{"compound": "Al2CaP2", "space_group": "R-3m", "method": "HSE06", "volume [Å³ per atom]": 21.3}
{"compound": "TiTa2S6", "space_group": "P-31m", "method": "PBE", "volume [Å³ per atom]": 22.5}
{"compound": "ClNiTe", "space_group": "P4_2/mmc", "method": "r2SCAN", "volume [Å³ per atom]": 22.8}
{"compound": "CdGeN2", "space_group": "Pca2_1", "method": "r2SCAN", "volume [Å³ per atom]": 13.1}
{"compound": "Mg3Sm2Tl", "space_group": "R-3m", "method": "r2SCAN", "volume [Å³ per atom]": 25.9}
{"compound": "CuF5Mn", "space_group": "C2/c", "method": "r2SCAN", "volume [Å³ per atom]": 12.6}
{"compound": "Lu7Ni2Te2", "space_group": "Imm2", "method": "r2SCAN", "volume [Å³ per atom]": 24.4, "experiment": "volume 24.54 Å³/atom (diffraction)"}
{"compound": "AcCl4H2La", "space_group": "Pm", "method": "HSE06", "volume [Å³ per atom]": 26.9}
{"compound": "Co4MgP", "space_group": "R3m", "method": "r2SCAN", "volume [Å³ per atom]": 11.7}
{"compound": "cubic double perovskite Ba2CaO6Os", "method": "r2SCAN", "volume [Å³ per atom]": 14.6, "experiment": "volume 14.60 Å³/atom (diffraction)"}
{"compound": "CI2La3", "space_group": "C2/m", "method": "r²SCAN+rVV10", "volume [Å³ per atom]": 29.6}
{"compound": "Cs2ILaO6", "space_group": "Fm-3m", "method": "PBE", "volume [Å³ per atom]": 17.0}
{"compound": "RbMnCl4", "space_group": "R-3", "method": "HSE06", "volume [Å³ per atom]": 29.9}
{"compound": "BeFO3P", "space_group": "P2_1", "method": "r²SCAN+rVV10", "volume [Å³ per atom]": 11.1}
{"compound": "NbOsSb", "space_group": "F-43m", "method": "r²SCAN+rVV10", "volume [Å³ per atom]": 19.7}
{"compound": "Ag3Mg2F7", "space_group": "I4/mmm", "method": "r2SCAN", "volume [Å³ per atom]": 12.6}
{"compound": "NaScF4", "space_group": "I41/a", "method": "r2SCAN", "volume [Å³ per atom]": 11.8, "experiment": "NaScF4 (P31): volume 12.50 Å³/atom (293 K, diffraction)"}
{"compound": "CuFeGeMn6", "space_group": "Pmn2_1", "method": "r2SCAN", "volume [Å³ per atom]": 13.8}
{"compound": "CsORb", "space_group": "P2/m", "method": "r2SCAN", "volume [Å³ per atom]": 32.0}
{"compound": "Cd3LiRbS4", "space_group": "Cm", "method": "r2SCAN", "volume [Å³ per atom]": 25.0}
{"compound": "BN3OSi2", "space_group": "R-3c", "method": "r2SCAN", "volume [Å³ per atom]": 12.0}
{"compound": "rock-salt BaO", "space_group": "Fm-3m", "method": "r²SCAN+rVV10", "volume [Å³ per atom]": 21.0}
{"compound": "La2PdTe3", "space_group": "P3m1", "method": "PBE", "volume [Å³ per atom]": 37.2}
{"compound": "shcherbinaite (O5V2)", "method": "PBEsol", "volume [Å³ per atom]": 12.7, "experiment": "volume 12.65 Å³/atom (diffraction)"}
{"compound": "FeLaN2Na", "space_group": "I4mm", "method": "r2SCAN", "volume [Å³ per atom]": 17.0}
{"compound": "AuCaSb", "space_group": "P6_3mc", "method": "r2SCAN", "volume [Å³ per atom]": 25.1, "experiment": "AuCaSb (P63/mmc): volume 23.85 Å³/atom (diffraction)"}
{"compound": "Be4C3Hf", "space_group": "P-3m1", "method": "r²SCAN+rVV10", "volume [Å³ per atom]": 8.5}
{"compound": "CuLiO", "space_group": "I4/mmm", "method": "r²SCAN+rVV10", "volume [Å³ per atom]": 11.1, "experiment": "volume 11.50 Å³/atom (diffraction)"}
{"compound": "Hg3K", "space_group": "Pm-3n", "method": "r2SCAN", "volume [Å³ per atom]": 29.9}
{"compound": "O2Si", "space_group": "Immm", "method": "PBE", "volume [Å³ per atom]": 22.8, "experiment": "O2Si (P3221): volume 12.54 Å³/atom (diffraction)"}
{"compound": "Cu4MgSSe2", "space_group": "R-3m", "method": "HSEsol", "volume [Å³ per atom]": 16.1}
{"compound": "Au3CsSe2", "space_group": "P-3m1", "method": "PBE", "volume [Å³ per atom]": 34.6, "experiment": "volume 29.64 Å³/atom (diffraction)"}